Crystal & Space group & Case & lab value & Functional & Remark & Result \\
\hline
AlBAs2 & - & two-dimensional crystal & - & RPBE+D3 & - & mean in-plane Young's modulus of the sheet 71.25 N/m \\
alpha-InI3O9 & - & - & - & r²SCAN & - & static permittivity 6.9 \\
potassium silver phosphide (K3Ag3P2) & Pmmm, No. 47 & - & - & GGA-PBEsol & - & volume 36.7 Å³ per atom \\
intermetallic NiMn & R-3m, No. 166 & - & NiMn (P4/mmm): volume = 11.89 Å³/atom (diffraction) & GGA-PBEsol & doubtful & volume 10.3 Å³ per atom \\
intermetallic NaIn & Pmmn, No. 59 & on the lattice of NaCd & - & PW91 & - & density of states within about 0.2 eV of the Fermi level 0.364 states/eV per atom \\
scandium gallium aluminum nitride (Sc2Ga2AlN5) & R3m, No. 160 & on the lattice of Sc2In2AlN5 & - & GGA-PBEsol & - & mean distance to the nearest neighbour 2.214 Å; mean distance from the Ga site to its 6 nearest neighbours 2.227 Å \\
tantalum vanadium nitride (TaVN2) & P-6, No. 174 & -2% biaxial strain in the (0001) plane & - & GGA-PBE & - & lattice constant a 4.988 Å; lattice constant c 5.741 Å; density 10.47 g/cm³; mean distance to the nearest neighbour 1.967 Å; shortest distance from V to its first shell of neighbours 1.890 Å; longest distance from V to its first shell of neighbours 2.091 Å \\
L12 FePt3 & - & - & - & MACE-MPA-0 (machine-learned potential) & not the ground state & bulk modulus 248 GPa \\
LaLuO3 & P3m1 & +0.5% biaxial strain in the (0001) plane & LaLuO3 (Pnma): optical gap = 5.6 eV (at an unstated temperature, on a single crystal) & GGA-PBE & - & theoretical smallest direct gap 3.704 eV \\
Li2BiSbO6 & R3, No. 146 & -1.6% biaxial strain in the (0001) plane & - & GGA-PBEsol & - & mean electron mass 0.46 electron masses \\
FeB2 & P6/mmm & +2.4% uniaxial strain along [0001] & - & GGA-PBE & - & net moment 0.24 μB per atom \\
In4PAs2Sb & R3m, No. 160 & -2.25% biaxial strain in the (0001) plane & - & GGA-PBE & - & lattice constant a 4.313 Å; lattice constant c 43.93 Å; density 5.363 g/cm³; mean distance to the nearest neighbour 2.644 Å; shortest distance from P to its first shell of neighbours 2.570 Å; longest distance from P to its first shell of neighbours 2.618 Å \\
magnesium cadmium zinc oxide (Mg2CdZnO4) & C2/m, No. 12 & +2% biaxial strain in the (100) plane & - & LDA & doubtful: it includes the strain energy of another functional's geometry & energy relative to the unstrained cell 14.32 meV/atom \\
manganese selenide (MnSe) & F-43m, No. 216 & no spin & - & r²SCAN & doubtful & density of states within about 0.4 eV of the Fermi level 0.935 states/eV per atom \\
h-BN & P63/mmc & +2.25% shear strain between [11-20] and [1-100] & - & rev-vdW-DF2 & doubtful & hole mass (harmonic mean over directions) 0.970 m_e \\
barium lead oxide (BaPbO2) & R-3m, No. 166 & - & - & r2SCAN+rVV10 & - & shear modulus (Hill average) 15.13 GPa; Young's modulus (Hill average) 40.77 GPa; elastic constant C11 50.59 GPa; elastic constant C12 23.90 GPa; elastic constant C13 37.26 GPa; elastic constant C33 168.7 GPa \\